First-principles data

Bi1 Fe1 O3 in R3c, no. 161
functional: LAK
remark: not the ground state; doubtful
volume: 13.1 Å³/atom
experiment: volume 12.36 Å³/atom (296 K, diffraction)

Pt3 Rb2 S4 in Fmmm, no. 69
functional: WC
volume: 24.7 Å³/atom
experiment: volume 25.59 Å³/atom (diffraction)

Zr2GeSiO8 in P3m1
functional: MACE-MPA-0 (machine-learned potential)
volume: 24.6 Å³/atom

L12 ScGa3 in Pm-3m, no. 221
functional: GGA-PBE
volume: 17.6 Å³/atom
experiment: volume 17.17 Å³/atom (diffraction)

C6 Hf2 Ta3 W1 in Cm, no. 8, (001) plane strained biaxially by +1%
functional: GGA-PBE
volume: 11.6 Å³/atom

Fe1 O3 V1 in R3c, no. 161
functional: MACE-MPA-0 (machine-learned potential)
volume: 10.9 Å³/atom

Cr1 Li4 O4 Tl1 in Fmm2, no. 42
functional: PBE+U
volume: 12.4 Å³/atom

N2 Nb1 Ta1 in Imm2, no. 44
functional: PET-MAD-S 1.6 (machine-learned potential)
volume: 10.8 Å³/atom